At the HSE03 level, HfZr2S3Se3 (Cm, #8) (ε_biax = -0.8% in the (001) plane) shows a computed band gap of 1.03 eV.

According to HSE06+D3, Ga4Te2SeS (Pm, #6) (uniaxial strain ε = -1% along [010]) has a computed band gap of 1.30 eV.

According to DFT-PBEsol, PbHg4SeTe4 (Imm2, #44) (keeping the CdHg4SeTe4 lattice) has a computed lowest direct band-gap energy E_dir of 0.683 eV.

At the LDA+SOC level, Pd2AgCu2In intermetallic (P-6m2, #187) (16 GPa) shows a density of states N(E) averaged over approximately EF ± 0.2 eV of 0.348 states/eV per atom.

At the DFT-r2SCAN level, beryllium cadmium copper sulfide (Be3CdCu3S7) (R3m, #160) shows a density of states N(E) averaged over approximately EF ± 0.4 eV of 0.439 states/eV per atom.

At the DFT-HSE06 level, Al3Ga3S6TeSe2 (Cm, #8) (ε_biax = +1% in the (001) plane) shows an atomic volume of 24.1 Å³ per atom.

According to DFT-r2SCAN, Mn2STe (I-42d) (remark: not the ground state) has a Hill-averaged shear modulus GH of 14.90 GPa, a polycrystalline Young's modulus (Hill) of 40.88 GPa, an elastic stiffness coefficient c11 of 64.22 GPa, an elastic stiffness coefficient c12 of 46.97 GPa, an elastic stiffness coefficient c13 of 47.44 GPa and an elastic stiffness coefficient c33 of 65.41 GPa.

At the OFR2 level, Mg2Sc2Ta intermetallic (I4/mmm, #139) shows a computed band gap of 0.00 eV.

At the DFT-r2SCAN level, MnAu3In (P21/m) shows a density of states N(E) averaged over approximately EF ± 0.2 eV of 0.289 states/eV per atom, a spin polarization P close to the Fermi level of -14.10 % and a max. atomic spin moment ms of 4.344 μB.

According to revTPSS, GeHf4C4Sn (I-4, #82) (remark: doubtful: it includes the strain energy of another functional's geometry) has a ΔEf of 0.04 eV/atom.

According to DFT (LDA), ScMnCu2 intermetallic (P4/mmm, #123) has a density of states N(E) averaged over approximately EF ± 0.2 eV of 0.718 states/eV per atom, an average Fermi velocity of 3.210 10⁵ m/s, a spin polarization P close to the Fermi level of -77.71 % and a max. atomic spin moment ms of 2.105 μB.

At the DFT-r2SCAN level, calcium tantalum oxide (Ca3TaO6) (C2/m, #12) (+4.5% (100) biaxial strain, out-of-plane dimension fixed) shows a computed band gap of 0.00 eV.

According to DFT-r2SCAN, B2 BaS has an electron effective mass m* of 0.39 m₀.

At the DFT-PBEsol level, iridium rhodium sulfide (Ir2RhS8) (P-1, #2) shows a computed band gap of 0.00 eV.

According to PET-OMat-S (machine-learned potential), barium fluoride (BaF2) (P4/nmm, #129) (uniaxial strain ε = -1% along [110]) has an atomic volume of 19.0 Å³ per atom. As measured, unstrained BaF2 (Fm-3m) has a volume of 19.86 Å³/atom (diffraction).

According to HSE06@PBE, KF2H (R-3m, #166) has a computed band gap of 8.84 eV.